Computed values

compound, symmetry, functional, bulk modulus [GPa], experiment
strontium ye'elimite (Sr₄Al₆O₁₂(SO₄)), No. 217, r²SCAN, 91, -
A15 Nb₃Ga, -, r²SCAN, 171, bulk modulus = 198 GPa (powder)
V3CrIn2C2, P3m1, r²SCAN, 143, -
BaSrIn2, Pmm2, r²SCAN, 24, -
La-Pd-Pt-In compound La₃Pd₂PtIn₃, No. 189, r²SCAN, 84, -
La3SeS2, P-3m1, r2SCAN+rVV10, 83, -
La-Cu-Zn-Ga compound La₂Cu₄ZnGa₃, No. 115, r²SCAN, 91, -
PbFe₃O(PO₄)₃, No. 11, r2SCAN+U, 92, -